Computed values

Zr₂NbCN₂ (001) (#139) was studied in DFT-r2SCAN, where its work function φ equals 2.3 eV. The (110) surface of La5Ge3 (C2/m) was studied in DFT-r2SCAN, where its surface energy equals 0.9 J/m^2. BeAl₂SiAs₄ (#7) was studied in DD-r2SCANH with spin-orbit coupling, where its calculated band gap E_g equals 1.9 eV. Within DFT-r2SCAN, the helium interstitial (Heᵢ) in ordered TiGe₀.₅Si₀.₅ (#11) is found to have a He–host binding energy for a single guest atom of -3.62 eV, a lattice volume expansion due to a single helium interstitial of 7.7 Å³ and a net spin moment change of the simulation cell after inserting one helium atom of 0.00 μB. the copper titanium oxide Cu₂Ti₅O₁₂ (#2) was studied in r2SCAN+U+rVV10, where its formation energy per atom equals -2.7 eV per atom. Within DFT-r2SCAN, the (11-2) surface of NaCu2VO4 (C2/c) is found to have a surface energy of 0.4 J/m^2. Within DFT-r2SCAN, Na₂GaIO₆ (#146) is found to have a calculated density of 4.65 g/cm3 and an E_coh per atom of 3.70 eV per atom. alpha-zinc diphosphide was studied in DFT-HSE06, where its calculated smallest valence-to-conduction band separation at the same k-point equals 2.28 eV. In the lab, ZnP2 (P43212) shows a smallest direct gap of 2.46 eV (at an unstated temperature).